Simulation summary

Task: estimate the PBE0@PBE result for a 2D sheet of In₆SSe₅ (Cm, no. 8) (1 ML).
Answer: theoretical band-gap energy 3.06 eV

Q: What does DFT-LDA give for ScAlN2 (P4/mmm) (remark: doubtful: it includes the strain energy of another functional's geometry)?
A: The formation energy per atom is -1.82 eV atom⁻¹.

Task: estimate the DFT (PBEsol) result for Sn3Si5C4Ge4 (P3m1).
Answer: DOS within ~0.4 eV of EF 0.187 states/eV per atom

Q: What does SCAN give for AlInO₆Sc₂ (R3, no. 146) (remark: doubtful: it includes the strain energy of another functional's geometry)?
A: The formation energy per atom is -3.22 eV atom⁻¹.

Q: What does DFT (PBEsol) give for sapphire (Al₂O₃)?
A: The formation energy per atom is -3.11 eV atom⁻¹.
Experiment gives it a formation enthalpy of -1669.8 kJ/mol (α, 298 K).

Task: estimate the DFT (PBE) result for N₆Sc₅Y (C2/m, no. 12).
Answer: formation energy per atom -1.84 eV atom⁻¹

Q: What does EAM (force field) give for AgCo₁₀Pd₃ (Pm, no. 6)?
A: The polycrystalline transverse sound velocity is 2.454 km s⁻¹ and the Debye temperature from elastic constants is 353.3 K.

Q: What does SevenNet-0 (machine-learned potential) give for a (100) slab of MgO₆Sr₂W (I4/m, no. 87) (11.3 Å thick film)?
A: The surface formation energy is 1.22 J/m².

Task: estimate the SevenNet-0+D3(BJ) (machine-learned potential) result for a 2D sheet of monoclinic InSe (1 ML).
Answer: cleavage energy Ecl 0.39 J/m²

Task: estimate the HSE06@PBE result for a 2D sheet of BiSbSeTe₂ (C2/m, no. 12) (1 ML).
Answer: electron affinity χ 4.14 eV

Q: What does PET-OMat-S (machine-learned potential) give for B1 InN?
A: The atomic volume is 13.1 Å3/atom.
When InN (P63mc) is measured, the volume is 15.39 Å³/atom (diffraction).

Q: What does PET-OMAD-S (machine-learned potential) give for AsMoP₃W (Cm, no. 8)?
A: The arithmetic mean of the Voigt and Reuss shear moduli is 102.8 GPa, the VRH Young's modulus is 257.6 GPa and the Poisson's ratio (Voigt–Reuss–Hill average) is 0.253.